Simulation summary

[PBE+D4] w-BN (P63mc), +1.2% biaxial strain in the (0001) plane: volume = 6.0 Å³/atom; vs observed: unstrained BN (F-43m): volume 5.91 Å³/atom (diffraction)
[GGA-PBE] Re3B (Cmcm, no. 63): volume = 12.5 Å³/atom; vs observed: volume 12.21 Å³/atom (diffraction)
[rev-vdW-DF2] ZrTiS3Se (P3m1), +2% uniaxial strain along [11-20]: volume = 21.5 Å³/atom
[revPBE] Y2InGaO6 (P-6m2): volume = 13.9 Å³/atom